compound	space group	case	method	remark	result	lab value
MnCdSeTe	Cm	-	DFT (LDA)	doubtful: it includes the strain energy of another functional's geometry	enthalpy of formation -0.1 eV/atom	-
Zr2N	P4_2/mnm	-4.5% biaxial strain in the (001) plane	PW91	-	near-Fermi-level density of states (DOS, window half-width ≈ 0.2 eV) 0.583 states/eV per atom	-
NiCo4Si10	Immm	-0.8% biaxial strain in the (001) plane	MACE-MPA-0 (machine-learned potential)	-	mean atomic volume 13 A^3/atom	-
ordered Sn0.5Si0.5O2	Cmmm	+3% biaxial strain in the (010) plane, other dimensions held	MACE-MPA-0 (machine-learned potential)	-	strain energy 36.56 meV atom⁻¹; average in-plane normal stress (+ tensile, − compressive) 17.63 GPa	-
FePt2Ni9	Cmmm	+4.5% biaxial strain in the (001) plane	DFT-PBE	-	net spin moment 0.8 μB per atom	-
NbO2	I41/amd	-	DFT-r2SCAN	-	near-Fermi-level density of states (DOS, window half-width ≈ 0.2 eV) 0.240 states/eV per atom	-
TaVO5	Pmn21	-	PBEsol+U	-	reciprocal of the direction-averaged inverse hole effective mass 2.237 mₑ	-
Cu2Ni2Co	R-3m	-0.5% biaxial strain in the (0001) plane	DFT-PBEsol	-	unit-cell edge length a 2.459 Å; c lattice constant 30.53 Å; mass density 9.454 g/cc; mean NN distance 2.444 Å; minimum distance from Cu to its nearest neighbors 2.459 Å; distance from Cu to its farthest first-shell neighbor 2.531 Å	-
ordered Sn0.5Si0.5C	P-6m2	-	DFT (LDA)	-	CBM effective mass 0.30 mₑ	-
Ca2PH	P3m1	-	vdW-DF-cx	-	enthalpy of formation -0.9 eV/atom	-
SnPbGeSi3N8	Pm	+1% biaxial strain in the (001) plane	PET-MAD-S 1.6 (machine-learned potential)	-	mean atomic volume 13 A^3/atom	-
MoGeSi	Cmcm	+2% biaxial strain in the (010) plane, other dimensions held	DFT-PBEsol	-	theoretical band gap Eg 0.0 eV	-
rutile GeO2	P42/mnm	at 4.5 GPa	RPBE+U	-	mean atomic volume 10 A^3/atom	GeO2 (P42/mnm) at ambient pressure: volume = 9.20 Å³/atom (diffraction)
CuAgCl2	P3m1	at 2 GPa	PBE+D4	without LO-TO splitting	maximum zone-center phonon frequency (no LO-TO splitting) 293 cm⁻¹	-
hexagonal WSi2	-	-2.4% biaxial strain in the (0001) plane	rSCAN	-	theoretical band gap Eg 0.2 eV	WSi2 (hexagonal, P6222): band gap = 0.4 eV (film, resistivity vs temperature)
Sc2Se2Te	-	sheet, on the lattice of Ga2Se2Te	DFT (LDA)	-	theoretical direct gap Eg,dir 1.043 eV	-